DFT results

Cu3As [Pm-3m] by r2SCAN, from the Fermi surface → average Drude plasma frequency 7.54 eV
ordered Mg0.75Cd0.25Te [P-43m] by HSEsol → computed E_gap 2.69 eV; vs expt.: Mg0.75Cd0.25Te (alloy, F-43m): band gap 2.8 eV (film)
BiS2 [C2/m] by optB86b-vdW → atomic volume 23.9 Å3/atom
Nb5Sn [Cmmm], (131)-oriented surface by r2SCAN meta-GGA → electron work function 4.45 eV
BiSc2O2 [I4/mmm], (101)-oriented surface by r2SCAN meta-GGA → electron work function 4.05 eV
Ba2InSbO6 [Fm-3m] by r2SCAN meta-GGA → aa component of the lattice thermal conductivity tensor at 300 K (BTE with r2SCAN force constants) 5.27 W/m-K, κ_lat,b (300 K, BTE, r2SCAN) 5.27 W/m-K, κL along c at 300 K (r2SCAN-BTE) 5.27 W/m-K, MFP below which phonons contribute 50% of κ_lat at 300 K (r²SCAN, BTE) 9.9 nm, directionally averaged lattice thermal conductivity κl at 300 K for a monoisotopic composition (Peierls–Boltzmann equation, r2SCAN) 5.28 W/m-K, four-phonon contribution to the total scattering rate of heat-carrying phonons at 300 K (BTE, r2SCAN) 19.0 %
Au4In3Pb3 [P3m1] by r2SCAN meta-GGA → magnetic moment per atom 0.00 μB per atom
SrCa5O6 [C2/m] by r2SCAN+rVV10 → bulk modulus B 115 GPa
Fe5Al4 [I4/mmm] by r2SCAN meta-GGA → crystallographic density Dx 5.53 g/cm^3, E_compound − E_competing phases 71 meV per atom, cohesive energy 4.36 eV atom⁻¹, DOS(EF) 0.49 per eV per atom
Pr6P5 [C2/m] by r2SCAN meta-GGA (remark: 4f moments left out; the magnetic order is undecided) → magnetic moment per atom 0.09 μB per atom
CuGaAl4Se8 [P-42m] by r2SCAN meta-GGA → IIR of the most intense line 1504 km/mol per formula unit, total IR intensity per unit volume 12.33 km/mol per Å³, IR intensity ratio I_max/ΣI 37 %, maximum zone-center phonon frequency without the nonanalytic correction 423 cm-1
CrB-type ZrAl [Cmcm], (041) surface by r2SCAN+rVV10 → electron work function 4.32 eV
Hf2TiCo2Si3 [Cmcm], (010)-oriented surface by r2SCAN meta-GGA → γ_surf 1.89 J/m^2
CuCdGaS3 [Cm] by r2SCAN+rVV10 → aa component of the lattice thermal conductivity tensor at 300 K (BTE with r2SCAN force constants) 5.65 W/m-K, κ_lat,b (300 K, BTE, r2SCAN) 7.38 W/m-K, κL along c at 300 K (r2SCAN-BTE) 5.31 W/m-K, MFP below which phonons contribute 50% of κ_lat at 300 K (r²SCAN, BTE) 110.6 nm, directionally averaged lattice thermal conductivity κl at 300 K for a monoisotopic composition (Peierls–Boltzmann equation, r2SCAN) 6.31 W/m-K, four-phonon contribution to the total scattering rate of heat-carrying phonons at 300 K (BTE, r2SCAN) 20.0 %
A-La2O3 by r2SCANh, of the electrons alone, at long wavelengths → Δn 0.029, refractive index 2.059; vs expt.: refractive index 2.03 (at 589 nm, only one index listed)
LiCdBO3 [P-1] by r2SCANh → computed min. direct gap 4.03 eV, crystallographic density Dx 4.53 g/cm^3, E_compound − E_competing phases -19 meV per atom; vs expt.: density 4.5 g/cm³ (α, triclinic)
chalcopyrite CuAlSe2, temperature: 300 by Boltzmann equation in r2SCAN → isotropic average of the lattice thermal conductivity tensor at 300 K (Boltzmann transport, r2SCAN meta-GGA) 5.74 W/m-K, r2SCAN phonon thermal conductivity κph in the direction of poorest heat conduction at 300 K 5.55 W/m-K, lattice thermal conductivity anisotropy ratio κ_max/κ_min at 300 K (BTE, r2SCAN) 1.10, ⟨Γ/ω⟩ (phonon BTE, r2SCAN, 300 K) 1.75 %, relative coherence contribution to the lattice thermal conductivity at 300 K (BTE, r2SCAN) 1.95 %
LaPtGeSi [Cmcm] by r2SCAN, from the optical spectrum → intraband plasma frequency 4.39 eV
Ce3Ta2N6 [I4/mmm], (001)-oriented surface by r2SCAN meta-GGA → electron work function 2.49 eV
ZrMo2Al4 [I4/mmm] by isotropic Eliashberg theory in r2SCAN → isotropic Migdal–Eliashberg critical temperature 0.0 K
KSn4Se8 [R-3m] by the Boltzmann equation for a metal (on r2SCAN's electron-phonon coupling, with PBEsol's spin-orbit correction) → electron mean free path λ at 300 K (r2SCAN, with any SOC correction) 2.9 nm, r2SCAN electron-phonon resistivity at 300 K, SOC-corrected where applicable 189.27 micro-ohm cm, r2SCAN square-wire resistivity ρ (w = 8 nm, T = 300 K, any SOC correction included) 152.6 micro-ohm cm, r2SCAN Drude scattering time τ of electrons at 300 K, including any SOC correction 5.8 fs, ratio of worst-direction to best-direction resistivity in r2SCAN, after any SOC correction 58.50, ρph(300 K) along the best-conducting direction (r2SCAN, SOC-corrected where applicable) 127.26 micro-ohm cm
AlZr3N4 [Pm-3m], (110)-oriented surface by r2SCAN meta-GGA → γ_surf 1.18 J/m^2
CaNiIn2 [Cmcm] by r2SCAN meta-GGA → ρph(300 K) along the best-conducting direction (r2SCAN, SOC-corrected where applicable) 10.44 micro-ohm cm
CaHfO3 [R3c] by HSE06 hybrid DFT → computed min. direct gap 6.41 eV
YSc3O6 [Ia-3] by r2SCAN+rVV10 → magnetic moment per atom 0.00 μB per atom
B2 LuAu by r2SCAN meta-GGA → G 41 GPa, E-modulus 109 GPa
Nb2C [Pnma], (212)-oriented surface by r2SCAN meta-GGA → electron work function 3.64 eV
BaIrIn6 [Immm], (121) surface by r2SCAN meta-GGA → electron work function 3.66 eV
LiFeGe2O6 [C2/c] by HSE06, on the structure from r2SCAN+U → ion-clamped dielectric constant 3.63
Ca4Bi2O9 [P-3c1] by r2SCAN with the gap of HSE06, with independent particles → Im(ñ) of the film at 633 nm 0.00, index of refraction of the film at 633 nm 2.06
Sr5Bi3O [I4/mcm] by r2SCAN+rVV10 → bulk modulus B 35 GPa
CuMg2GaTe4 [I-42m] by r2SCAN+rVV10 → E_f -0.63 eV atom⁻¹